{"compound": "yttrium scandium aluminum nitride YScAlN3", "space_group": "Imm2, No. 44", "method": "PBEsol", "remark": "without LO-TO splitting", "highest zone-center phonon frequency [cm⁻¹]": 604}
{"compound": "2H-Ag", "method": "PBE+D3(BJ)", "density of states within about 0.2 eV of the Fermi level [states/eV per atom]": 0.282, "mean Fermi velocity [10⁵ m/s]": 12.88}
{"compound": "magnesium zinc oxide Mg2ZnO3", "space_group": "P-6m2, No. 187", "system": "+1% biaxial strain in (0001), no Poisson relaxation", "method": "mBJ", "mean electron effective mass [electron masses]": 0.44}
{"compound": "AlAsS4", "space_group": "Cmmm, No. 65", "method": "SevenNet-0 (machine-learned potential)", "remark": "doubtful: it relaxed to a cell whose proportions differ from the given one's by over 8%", "volume [Å³ per atom]": 20.7}
{"compound": "strontium chromium oxide Sr3CrO5", "space_group": "I4/mcm, No. 140", "method": "r²SCAN", "largest spin moment on one atom [μB]": 1.800}
{"compound": "PbHg3SeTe3", "space_group": "P4/mmm, No. 123", "system": "at a pressure of 1.5 GPa", "method": "optB86b-vdW", "remark": "doubtful", "density of states within about 0.2 eV of the Fermi level [states/eV per atom]": 0.446}
{"compound": "β-Sn", "system": "+1% biaxial strain parallel to (110)", "method": "GFN1-xTB (tight binding)", "energy relative to the unstrained cell [meV/atom]": 2.570, "mean in-plane stress, positive in tension [GPa]": 1.905}
{"compound": "SiC", "space_group": "R3m, No. 160", "system": "at a pressure of 3 GPa", "method": "PBEsol", "volume [Å³ per atom]": 10.3, "experimental value": "SiC (P3m1) at ambient pressure: volume 10.33 Å³/atom (diffraction)"}
{"compound": "ε-Ni3N", "system": "+1% biaxial strain parallel to (0001)", "method": "PBE", "volume [Å³ per atom]": 10.0}
{"compound": "ordered ZnS0.5Te0.5", "space_group": "P3m1, No. 156", "system": "at a pressure of 1.5 GPa", "method": "PBE", "lattice constant a [Å]": 4.073, "lattice constant c [Å]": 6.702, "density [g/cm³]": 5.009, "mean distance to the nearest neighbour [Å]": 2.423, "shortest distance from S to its first shell of neighbours [Å]": 2.334, "longest distance from S to its first shell of neighbours [Å]": 2.441}
{"compound": "scandium chloride ScCl3", "system": "sheet", "method": "WC", "remark": "doubtful: it includes the strain energy of another functional's geometry", "formation energy [eV per atom]": -2.21}
{"compound": "2H-CuAlO2", "space_group": "P63/mmc", "method": "PET-OMAD-S (machine-learned potential)", "volume [Å³ per atom]": 9.9, "experimental value": "volume 9.99 Å³/atom (diffraction)"}
{"compound": "Mg2Fe2SiO7", "space_group": "P-421m, No. 113", "method": "PBE+U", "net magnetic moment [μB per atom]": 0.00}
{"compound": "EuCu5In intermetallic", "space_group": "R-3m, No. 166", "method": "PBE+U", "net magnetic moment [μB per atom]": 1.01}
{"compound": "ordered Rb0.5K0.5NbO3", "space_group": "P4/mmm, No. 123", "system": "+0.8% [001] uniaxial strain", "method": "PBEsol", "energy relative to the unstrained cell [meV/atom]": 0.953, "uniaxial stress, positive in tension [GPa]": 2.932}
{"compound": "LaIr3GeSi", "space_group": "P6/mmm, No. 191", "system": "-3% biaxial strain parallel to (0001)", "method": "PBEsol", "volume [Å³ per atom]": 16.3}
{"compound": "SrZrPd4Al4 intermetallic", "space_group": "P4mm, No. 99", "method": "PBE", "formation energy [eV per atom]": -0.70}
{"compound": "MnFePdNi5 intermetallic", "space_group": "Amm2, No. 38", "method": "MACE-MPA-0 (machine-learned potential)", "remark": "without LO-TO splitting", "highest zone-center phonon frequency [cm⁻¹]": 267}
{"compound": "indium oxide In2O3", "space_group": "P3121, No. 152", "system": "-0.5% biaxial strain parallel to (11-20)", "method": "MACE-MPA-0 (machine-learned potential)", "volume [Å³ per atom]": 12.7, "experimental value": "unstrained In2O3 (R-3c): volume 12.61 Å³/atom (diffraction)"}
{"compound": "ordered Sn0.25Si0.75O2", "space_group": "Immm, No. 71", "system": "-2% biaxial strain parallel to (001)", "method": "PBE", "volume [Å³ per atom]": 8.9}
{"compound": "KNbO3", "space_group": "Pm-3m", "method": "RPBE", "formation energy [eV per atom]": -2.36, "experimental value": "KNbO3 (orthorhombic perovskite, Amm2): formation enthalpy -1336 kJ/mol (powder, 298 K, oxide melt solution calorimetry with thermochemical cycle)"}
{"compound": "TiTeSe", "space_group": "P3m1, No. 156", "system": "lattice fixed to that of PdTeSe", "method": "rev-vdW-DF2", "remark": "doubtful", "density of states within about 0.2 eV of the Fermi level [states/eV per atom]": 0.567}
{"compound": "CGeSi14", "space_group": "P-42m, No. 111", "method": "PET-OMAD-S (machine-learned potential)", "elastic constant C44 [GPa]": 66.64}
{"compound": "wurtzite AlN", "space_group": "P63mc", "system": "+2% uniaxial strain along [0001]", "method": "mBJ", "hole mass (harmonic mean over directions) [m_e]": 0.850}
{"compound": "ordered W0.5Mo0.5SSe", "system": "sheet", "method": "HSE06", "computed smallest direct gap [eV]": 1.998}
{"compound": "LaBi2FeO6", "space_group": "R3", "method": "r2SCAN+rVV10", "remark": "doubtful: it includes the strain energy of another functional's geometry", "formation energy [eV per atom]": -1.97}
{"compound": "ordered Zr0.25Ti0.75O2", "space_group": "P2/m, No. 10", "system": "+3% biaxial strain in (100), no Poisson relaxation", "method": "rigid-ion Morse (force field)", "energy relative to the unstrained cell [meV/atom]": 31.36, "mean in-plane stress, positive in tension [GPa]": 14.14}
{"compound": "wurtzite GaN", "system": "-2% biaxial strain parallel to (0001)", "method": "PET-OMat-S (machine-learned potential)", "volume [Å³ per atom]": 11.4, "experimental value": "unstrained GaN (P63mc): volume 11.52 Å³/atom (diffraction)"}
{"compound": "ordered ScIn1.5Ga1.5O6", "space_group": "R3, No. 146", "system": "lattice fixed to that of Sc2Al3In3O12", "method": "RPBE", "remark": "doubtful", "hole mass (harmonic mean over directions) [m_e]": 2.422}
{"compound": "ordered ReS1.5Se0.5", "space_group": "P3m1, No. 156", "method": "PET-OMAD-S (machine-learned potential)", "remark": "doubtful: it includes the strain energy of another functional's geometry", "formation energy [eV per atom]": -0.29}
{"compound": "ordered Ta0.5Nb0.5P", "space_group": "Imm2, No. 44", "system": "+4.5% [010] uniaxial strain", "method": "PBEsol", "energy relative to the unstrained cell [meV/atom]": 22.93, "uniaxial stress, positive in tension [GPa]": 10.67}
{"compound": "iron zirconium silicide Fe2ZrSi2", "space_group": "I4/mmm, No. 139", "system": "-1.2% biaxial strain parallel to (001)", "method": "MACE-MPA-0 (machine-learned potential)", "volume [Å³ per atom]": 13.9}